## In3BSb4 (P-43m)
SCAN results
electronic density of states near the Fermi level (within about 0.2 eV): 0.076 states/eV per atom

## WMoCSi (P3m1)
PBE results
electronic density of states near the Fermi level (within about 0.2 eV): 0.350 states/eV per atom
⟨vF⟩: 4.254 10⁵ m/s

## fcc iridium
PBE results
electronic density of states near the Fermi level (within about 0.2 eV): 0.915 states/eV per atom
⟨vF⟩: 7.894 10⁵ m/s
intraband plasma frequency ωp (isotropic average): 10.72 eV
bulk resistivity × MFP, directional mean: 3.669 10⁻¹⁶ Ω m²
measured: Ir (Fm-3m): product of resistivity and mean free path = 3.8 10⁻¹⁶ Ω m² (film, 295 K, by Fuchs' model, Fuchs-Sondheimer fit of resistivity against thickness)

## WMoIrPt (Pmm2), on the lattice of WMoIrCu
PBE results
electronic density of states near the Fermi level (within about 0.2 eV): 0.503 states/eV per atom
⟨vF⟩: 5.329 10⁵ m/s

## Mg2Ge (magnesium germanide) (I4/mcm)
PBEsol results
electronic density of states near the Fermi level (within about 0.2 eV): 0.392 states/eV per atom
intraband plasma frequency ωp (isotropic average): 6.865 eV
basal-plane Drude plasma energy ħω_p: 5.333 eV
bare c-axis plasma frequency ωp,c: 9.193 eV
bulk resistivity × MFP, directional mean: 11.05 10⁻¹⁶ Ω m²
in-plane ρ0 × λ (⊥ c): 15.38 10⁻¹⁶ Ω m²

## rock-salt tantalum carbide, at 4 GPa
PBE results
electronic density of states near the Fermi level (within about 0.2 eV): 0.304 states/eV per atom
⟨vF⟩: 9.812 10⁵ m/s

## AuAg2Sn (P-6m2)
PBEsol results
electronic density of states near the Fermi level (within about 0.2 eV): 0.286 states/eV per atom
⟨vF⟩: 11.46 10⁵ m/s
Voigt–Reuss–Hill shear modulus: 14.08 GPa
polycrystalline Young's modulus (Hill): 40.34 GPa
second-order elastic constant C11: 118.9 GPa
second-order elastic constant C12: 90.03 GPa

## Heusler ScCu2Al, on the lattice of ScCu2Ga
LDA results
electronic density of states near the Fermi level (within about 0.2 eV): 0.375 states/eV per atom
⟨vF⟩: 5.692 10⁵ m/s
Voigt–Reuss–Hill shear modulus: 60.73 GPa
polycrystalline Young's modulus (Hill): 158.8 GPa
second-order elastic constant C11: 187.9 GPa
second-order elastic constant C12: 112.2 GPa

## Li2AgAl (F-43m), on the lattice of Li2AgIn
LDA results
electronic density of states near the Fermi level (within about 0.2 eV): 0.340 states/eV per atom
⟨vF⟩: 9.667 10⁵ m/s

## Pt5InP (P4/mmm)
optB88-vdW results
electronic density of states near the Fermi level (within about 0.2 eV): 0.199 states/eV per atom

## Zr2VN3 (P-3m1)
PBE results
remark: doubtful
electronic density of states near the Fermi level (within about 0.2 eV): 0.529 states/eV per atom

## Be (beryllium) (P63/mmc)
PW91 results
electronic density of states near the Fermi level (within about 0.2 eV): 0.056 states/eV per atom
intraband plasma frequency ωp (isotropic average): 5.680 eV
basal-plane Drude plasma energy ħω_p: 6.074 eV
bare c-axis plasma frequency ωp,c: 4.796 eV
bulk resistivity × MFP, directional mean: 19.26 10⁻¹⁶ Ω m²
in-plane ρ0 × λ (⊥ c): 17.24 10⁻¹⁶ Ω m²

## kotulskite (palladium monotelluride) (P63/mmc), +0.75% biaxial strain in the (0001) plane
LDA results
electronic density of states near the Fermi level (within about 0.2 eV): 0.495 states/eV per atom
⟨vF⟩: 5.930 10⁵ m/s
E(ε) − E(0): 1.254 meV/atom
average in-plane normal stress (+ tensile, − compressive): 1.423 GPa

## L12 ScAl3 (Pm-3m), -4.5% biaxial strain in the (110) plane, other dimensions held
PBEsol results
electronic density of states near the Fermi level (within about 0.2 eV): 0.300 states/eV per atom
⟨vF⟩: 7.437 10⁵ m/s
intraband plasma frequency ωp (isotropic average): 5.953 eV
bulk resistivity × MFP, directional mean: 12.30 10⁻¹⁶ Ω m²
E(ε) − E(0): 55.66 meV/atom
average in-plane normal stress (+ tensile, − compressive): -13.22 GPa

## AlB2-type yttrium diboride (P6/mmm)
PBEsol results
electronic density of states near the Fermi level (within about 0.2 eV): 0.330 states/eV per atom
⟨vF⟩: 6.015 10⁵ m/s
intraband plasma frequency ωp (isotropic average): 5.287 eV
basal-plane Drude plasma energy ħω_p: 5.503 eV
bare c-axis plasma frequency ωp,c: 4.827 eV
bulk resistivity × MFP, directional mean: 11.16 10⁻¹⁶ Ω m²

## AuAg2Sb (P-3m1)
r2SCAN results
electronic density of states near the Fermi level (within about 0.2 eV): 0.313 states/eV per atom
⟨vF⟩: 10.26 10⁵ m/s